DFT results

Formula & Symmetry & Case & experiment & Functional & Remark & Magnetic moment [μB per atom] \\
\hline
Fe₃Ge & Fm3̄m & +2% (110) biaxial strain & unstrained Fe3Ge (Fm-3m): saturation moment per atom 1.323 μB (saturation magnetisation) & WC & - & 1.4 \\
Au₄MnCu & P2/m & - & - & HISS & - & 0.8 \\
FeCuN & P4/nmm & under an applied pressure of 12 GPa & - & PBEsol & - & 0.5 \\
KGdTe₂ & R3̄m & +0.8% axial strain in the [0001] direction & - & HSE06 & - & 1.8 \\
Mo₂VC & P6₃/mmc & same cell size and shape as Ti₂VC & - & SCAN+rVV10 & - & 0.2 \\
hexagonal Ni₃In & - & +4.5% (112̄0) biaxial strain & - & AM05 & - & 0.1 \\
Fe₂Al₃ & P3̄m1 & - & - & MS-PBEl & not the ground state & 0.8 \\
MgNiO₂ & I4₁/amd & - & - & AM05 & not the ground state & 0.3 \\
VRh & Pm3̄m & same cell size and shape as VCo & - & PBEsol+SOC & - & 0.6 \\
Ag3PdNi & P2/m & at 4 GPa & - & r2SCAN & - & 0.1 \\
NiPd & R-3m & - & - & PBEsol & - & 0.5 \\
Fe3Cu4Ga & P4/mmm & on the lattice of Fe3Co4Ga & - & PBEsol & - & 0.9 \\
YTiCu₂ & P4/mmm & - & - & HSE12s & - & 0.3 \\
NbCoGa₂ & P4/mmm & -3% axial strain in the [100] direction & - & HSE12s & - & 0.4 \\
WV₃S₈ & P6̄m2 & - & - & HSE06+D3(BJ) & - & 0.2 \\
BaSr₂NiO₄ & C2/c & - & - & r²SCAN+rVV10 & - & 0.2 \\